First-principles data

Compound	Symmetry	Case	Functional	Remark	Result	measured
monoclinic Ba3In2Ge4	C2/m, #12	-	HSE06 hybrid DFT	-	calculated bandgap 0.00 eV	-
beta-molybdenum digermanide	-	-	DFT (PBEsol)	-	volume per atom 14.8 Å³ per atom	MoGe2 (Pnma): volume 15.65 Å³/atom (diffraction)
cubic NbRh2	Fd-3m, #227	-	DFT-LDA	-	volume per atom 15.0 Å³ per atom	-
rhombohedral zinc aluminum selenide (ZnAl2Se4)	R-3m, #166	+2% biaxial strain in the (0001) plane	MACE-MPA-0+D3(BJ) (machine-learned potential)	-	energy relative to the unstrained structure 6.637 meV atom⁻¹; average in-plane stress (tensile positive) 2.232 GPa	-
monoclinic C28H14O6	P21/c, #14	at 2 GPa	r2SCAN+D3(BJ)	-	volume per atom 8.8 Å³ per atom	C28H14O6 (P21/c) at ambient pressure: volume 10.24 Å³/atom (diffraction)
trigonal zinc selenide (ZnSe)	P-3m1, #164	-	rev-vdW-DF2	-	volume per atom 23.5 Å³ per atom	ZnSe (F-43m): volume 22.55 Å³/atom (diffraction)
Fe2P-type Pt2Ge	P-62m, #189	-	HSE06 hybrid DFT	-	enthalpy of formation -0.54 eV per atom	-
Hf5IrGa2	I4/mmm	-	MACE-MPA-0 (machine-learned potential)	-	Voigt–Reuss–Hill shear modulus 33.03 GPa; Young's modulus E in the Hill approximation 91.55 GPa; elastic modulus C11 196.4 GPa; elastic modulus C12 111.7 GPa; elastic modulus C13 121.5 GPa; elastic modulus C33 132.4 GPa	-
β-O	R-3m	-	r2SCAN+D3(BJ)	-	maximum atom-resolved spin moment 0.659 Bohr magnetons	-
tetragonal Na2HfTaO6	P4/mmm, #123	-	MACE-MPA-0 (machine-learned potential)	-	elastic modulus C44 49.94 GPa; polycrystalline Poisson's ratio ν (Hill average) 0.299; polycrystalline longitudinal elastic wave velocity v_l 6.384 km s⁻¹; transverse wave speed c_T in a polycrystalline solid 3.416 km s⁻¹; Debye temperature from elastic constants 478.6 K	-
orthorhombic ordered In0.25Ga0.75As0.5Sb0.5	Pmm2, #25	-	N12	-	enthalpy of formation -0.16 eV per atom	-
rhombohedral LuScB2O6	R-3, #148	-	HSE06 hybrid DFT	-	m_e* 1.63 mₑ	-
cubic YGa3	Pm-3m, #221	-	r2SCAN meta-GGA	without LO-TO splitting	highest phonon wavenumber at q = 0 (without LO–TO splitting) 212 cm^-1	-
monoclinic C5H6O2	P21/c, #14	at 1.5 GPa	HSE06+D3(BJ)	-	softest optical mode frequency at q = 0 (negative if unstable) 42.69 cm^-1	-
HfPt	Pmma	-	DFT (PBEsol)	-	volume per atom 17.7 Å³ per atom	HfPt (Pm-3m): volume 16.85 Å³/atom (diffraction)
HfTi3C3Si	R3m	-	MACE-MPA-0 (machine-learned potential)	-	bulk modulus B_0 185 GPa	-
Pb4SnSe3Te2	R3m	+0.75% biaxial strain in the (11-20) plane	r2SCAN meta-GGA	doubtful: the cells may differ in a second way, such as a distortion that only some of them made, so their differences needn't come from the stated change	energy relative to the unstrained structure -0.868 meV atom⁻¹; average in-plane stress (tensile positive) 0.219 GPa	-
LiBa2CuO4	P4/mmm	-	N12	-	softest optical mode frequency at q = 0 (negative if unstable) 74.30 cm^-1	-
triclinic MnPd4Ni	P-1, #2	-	r2SCAN meta-GGA	-	electronic density of states near the Fermi level (within about 0.4 eV) 0.716 states/eV per atom; spin polarization around the Fermi energy -37.89 %; maximum atom-resolved spin moment 4.231 Bohr magnetons	-
trigonal ordered Cd3BeSe2.5Te1.5	P3m1, #156	-	HSE06 hybrid DFT	-	calculated bandgap 0.94 eV	-
orthorhombic NaAgO2	Cmcm, #63	-	r2SCAN meta-GGA	-	ρ 4.743 g/cm³; mean NN distance 2.084 Å; cell length a 3.490 Å; b 11.31 Å; lattice constant c 5.779 Å; mean bond length between the Na site and its 6 nearest neighbours 2.438 Å	-
orthorhombic ordered Mg0.5Zn0.5Te	Pmn21, #31	+3% uniaxial strain along [100]	HSE06 hybrid DFT	-	calculated lowest direct bandgap 2.473 eV; energy relative to the unstrained structure 4.081 meV atom⁻¹; σ_uniaxial (tensile > 0) 1.411 GPa	-
cubic SnFe3	Pm-3m, #221	-	DFT-LDA	-	enthalpy of formation 0.15 eV per atom	-
tetragonal Sc2AgGa2	P4/mbm, #127	-	HISS	without LO-TO splitting	highest phonon wavenumber at q = 0 (without LO–TO splitting) 280 cm^-1	-